Task: estimate the r2SCAN result for Cs2Se3 in Cmc21.
Answer: lattice constant a 8.050 Å, lattice constant b 11.64 Å, lattice constant c 8.361 Å, density 4.263 g/cm³ and mean distance to the nearest neighbour 2.868 Å
Measurements on it find a = 8.015, b = 11.406, c = 8.282 Å (diffraction, on the paper's own axes).

Task: estimate the PBE result for RuPdNi2Ge4 in Pm (+1.5% (100) biaxial strain).
Answer: lattice constant a 5.638 Å, lattice constant b 3.330 Å, lattice constant c 6.401 Å, density 8.502 g/cm³, mean distance to the nearest neighbour 2.439 Å and shortest distance from Ru to its first shell of neighbours 2.395 Å

Task: estimate the rev-vdW-DF2 result for SnGeSSe in Pm (-2% (001) biaxial strain).
Answer: lattice constant a 8.660 Å, lattice constant b 3.864 Å, lattice constant c 11.23 Å, density 5.346 g/cm³, mean distance to the nearest neighbour 2.579 Å and shortest distance from Se to its first shell of neighbours 2.584 Å

Q: What does r2SCAN give for HfZrTiN3 in Imm2?
A: The lattice constant a is 3.160 Å, the lattice constant b is 4.466 Å, the lattice constant c is 9.473 Å, the density is 8.933 g/cm³, the mean distance to the nearest neighbour is 2.205 Å and the shortest distance from Zr to its first shell of neighbours is 2.233 Å.

Task: estimate the PBEsol result for Ag3Cu3Sn2 in Pmm2 (+1.5% (001) biaxial strain).
Answer: lattice constant a 4.557 Å, lattice constant b 5.888 Å, lattice constant c 4.856 Å, density 9.579 g/cm³, mean distance to the nearest neighbour 2.729 Å and longest distance from Cu to its first shell of neighbours 3.180 Å

Task: estimate the PBE result for V8CN in P4/mmm.
Answer: lattice constant a 3.953 Å, lattice constant c 7.884 Å, density 5.844 g/cm³, mean distance to the nearest neighbour 2.132 Å, shortest distance from C to its first shell of neighbours 1.976 Å and longest distance from C to its first shell of neighbours 1.988 Å

Task: estimate the PBEsol result for Ti2TaAlC2 in P63/mmc (-3.6% biaxial strain in the (0001) plane).
Answer: lattice constant a 2.978 Å, lattice constant c 18.97 Å, density 7.471 g/cm³, mean distance to the nearest neighbour 2.203 Å, shortest distance from C to its first shell of neighbours 2.045 Å and longest distance from C to its first shell of neighbours 2.199 Å

Q: What does PBE give for Sr2ZrTiO6 in I4/m (2 GPa)?
A: The lattice constant a is 5.656 Å, the lattice constant c is 8.126 Å, the density is 5.241 g/cm³, the mean distance to the nearest neighbour is 2.116 Å, the shortest distance from O to its first shell of neighbours is 1.976 Å and the longest distance from O to its first shell of neighbours is 2.085 Å.

Q: What does PBEsol give for Ni3Ag3Sn2 in P4mm (2 GPa)?
A: The lattice constant a is 3.996 Å, the lattice constant c is 7.517 Å, the density is 10.20 g/cm³, the mean distance to the nearest neighbour is 2.636 Å, the shortest distance from Ni to its first shell of neighbours is 2.534 Å and the longest distance from Ni to its first shell of neighbours is 3.202 Å.

Task: estimate the PBEsol result for InAlP2 in P-4m2 (-1% biaxial strain in the (001) plane).
Answer: lattice constant a 3.970 Å, lattice constant c 5.724 Å, density 3.751 g/cm³, mean distance to the nearest neighbour 2.413 Å, shortest distance from Al to its first shell of neighbours 2.377 Å and longest distance from Al to its first shell of neighbours 2.377 Å

Task: estimate the r2SCAN+D3(BJ) result for orthorhombic Sb2Se3 in Pnma (+3% biaxial strain in the (100) plane).
Answer: lattice constant a 11.69 Å, lattice constant b 4.106 Å, lattice constant c 11.87 Å, density 5.600 g/cm³, mean distance to the nearest neighbour 2.636 Å and shortest distance from Se to its first shell of neighbours 2.594 Å
In experiments on Sb2Se3 (orthorhombic, Pnma), a = 11.775, b = 3.975, c = 11.626 Å (300 K, Pnma setting, powder XRD, on the paper's own axes). In experiments on unstrained Sb2Se3 (orthorhombic, Pnma), the density is 5.81 g/cm³ (298 K).

Task: estimate the PBEsol result for a nanosheet of platinum disulfide (PtS2).
Answer: lattice constant a 3.531 Å, mean distance to the nearest neighbour 2.375 Å and height between the outermost atoms 2.437 Å